Calculated properties

PBEsol run on tetragonal Ru4Ni2Al3Ga3 [I4/mmm] finished: volume = 12.8 Å³ per atom
revTPSS run on hexagonal NiCo2SiGe [P-6m2], 6 GPa finished: volume = 11.6 Å³ per atom
r2SCAN+D3(BJ)-ATM run on orthorhombic TaWMo2 [Cmmm] finished: volume = 16.1 Å³ per atom
WC run on monoclinic Tl3TeBr [C2/m] finished: volume = 35.1 Å³ per atom
GFN1-xTB (tight binding) run on rhombohedral Bi3SbSe6 [R3m] finished: volume = 25.6 Å³ per atom
PBEsol run on rhombohedral Ca2Pd3Ga [R-3m] finished: volume = 18.3 Å³ per atom
rigid-ion Morse (force field) run on tetragonal zirconium germanate [I-4m2] (remark: doubtful: it relaxed to a cell whose proportions differ from the given one's by over 8%) finished: volume = 12.3 Å³ per atom [measured: ZrGeO4 (I41/a): volume 10.41 Å³/atom (diffraction)]
SG4 run on orthorhombic Cu2HgTe2 [Pmmn] finished: volume = 21.2 Å³ per atom
PET-MAD-S 1.6+D3(BJ) (machine-learned potential) run on orthorhombic Cu2SiO3 [Cmc2_1], biaxial ε∥ = +1.6%, (100) plane finished: volume = 12.6 Å³ per atom
r2SCAN run on rhombohedral InGa2B2P5 [R3m], 1.5 GPa finished: volume = 17.5 Å³ per atom
PET-OMat-S (machine-learned potential) run on KNaTeBr6 [P312], -0.5% uniaxial strain along [11-20] finished: volume = 38.9 Å³ per atom
rVV10 run on hexagonal Co3Si [P6_3/mmc], -1.2% uniaxial strain parallel to [0001] finished: volume = 10.5 Å³ per atom